First-principles data

rhombohedral Cd₇S₂Se₃Te₂ (No. 160) by PET-MAD-S 1.6+D3(BJ) (machine-learned potential) -> lowest optical phonon at the zone centre (negative if imaginary) 18.53 cm⁻¹, mean lattice thermal conductivity at 300 K 3.279 W/(m K), lattice thermal conductivity across the c axis at 300 K 3.389 W/(m K), lattice thermal conductivity along the c axis at 300 K 3.059 W/(m K), mean lattice thermal conductivity at 300 K with a single isotope of each element 3.332 W/(m K)
pyrite-type lead dioxide by r2SCAN -> lowest optical phonon at the zone centre (negative if imaginary) 28.90 cm⁻¹
hexagonal ZrCu₂Al (No. 194) by PBEsol -> lowest optical phonon at the zone centre (negative if imaginary) 121.8 cm⁻¹, resistivity from phonons at 300 K (in the basal plane) 26.29 μΩ cm, resistivity from phonons at 300 K (along c) 24.05 μΩ cm, electron-phonon coupling constant λ 0.260, electrons' mean free path at 300 K 7.807 nm
orthorhombic BeMg₂O₃ (No. 44) by r2SCAN -> lowest optical phonon at the zone centre (negative if imaginary) 215.4 cm⁻¹
tetragonal MoCuAl (No. 129) by MACE-MPA-0 (machine-learned potential) -> lowest optical phonon at the zone centre (negative if imaginary) 99.96 cm⁻¹
rhombohedral Rb₄NaH₅ (No. 166) by r2SCAN -> lowest optical phonon at the zone centre (negative if imaginary) 33.74 cm⁻¹, mean electronic relative permittivity 2.728, long-wavelength refractive index (mean over directions) 1.651, birefringence (extraordinary less ordinary index) 0.001
Ag2CdSiSeTe3 (Cm), -1.2% biaxial strain in the (100) plane by PBEsol -> lowest optical phonon at the zone centre (negative if imaginary) 23.45 cm⁻¹
orthorhombic RbBa₂TaO₅ (No. 71), +1.6% biaxial (010) strain at constant perpendicular cell length by r²SCAN+D3(BJ) -> lowest optical phonon at the zone centre (negative if imaginary) -45.92 cm⁻¹, mean electronic relative permittivity 3.833, long-wavelength refractive index (mean over directions) 1.958
4H-ZnS (P63mc), at 7.5 GPa by PBEsol -> lowest optical phonon at the zone centre (negative if imaginary) 44.19 cm⁻¹, mean lattice thermal conductivity at 300 K 30.33 W/(m K), lattice thermal conductivity across the c axis at 300 K 31.04 W/(m K), lattice thermal conductivity along the c axis at 300 K 28.92 W/(m K), mean lattice thermal conductivity at 300 K with a single isotope of each element 35.01 W/(m K); vs expt.: ZnS (F-43m) at ambient pressure: thermal conductivity 27 W/(m K) (m-ZnS grade); ZnS (wurtzite, P63mc) at ambient pressure: thermal conductivity 27 W/(m K) (in the basal plane); ZnS (zincblende, F-43m) at ambient pressure: thermal conductivity 0.264 W/(cm K) (273 K)
tetragonal B₃N₂P (No. 119), pressure: 20 GPa by r2SCAN -> lowest optical phonon at the zone centre (negative if imaginary) 370.8 cm⁻¹, mean lattice thermal conductivity at 300 K 313.8 W/(m K), lattice thermal conductivity across the c axis at 300 K 348.5 W/(m K), mean lattice thermal conductivity at 300 K with a single isotope of each element 353.4 W/(m K)
monoclinic CdZn₃Se₃Te (No. 8), uniaxial ε_[001] = +3%, ε_⊥ = 0 by HSE06 -> lowest optical phonon at the zone centre (negative if imaginary) 37.94 cm⁻¹
triclinic CF₅NS₂ (No. 2), pressure: 1 GPa by rVV10 -> lowest optical phonon at the zone centre (negative if imaginary) 44.95 cm⁻¹
Lu2O3 (C2/m) by r2SCAN -> lowest optical phonon at the zone centre (negative if imaginary) 51.24 cm⁻¹, mean electronic relative permittivity 4.152, long-wavelength refractive index (mean over directions) 2.038; vs expt.: Lu2O3 (Ia-3): electronic permittivity 4, refractive index 1.9349 (single crystal, at 589.3 nm, small-prism refractometry)
rhombohedral ZnGa₄P₄S (No. 160) by PBEsol -> lowest optical phonon at the zone centre (negative if imaginary) 54.60 cm⁻¹, mean electronic relative permittivity 9.696, long-wavelength refractive index (mean over directions) 3.114
NaAlSe2 (C2/c), +1.6% biaxial strain in the (001) plane by PET-OMat-S+D3(BJ) (machine-learned potential) (remark: doubtful: it relaxed to a cell whose proportions differ from the given one's by over 8%) -> lowest optical phonon at the zone centre (negative if imaginary) 76.00 cm⁻¹
rhombohedral Zr₂CSn (No. 166) by MACE-MPA-0 (machine-learned potential) -> lowest optical phonon at the zone centre (negative if imaginary) 90.43 cm⁻¹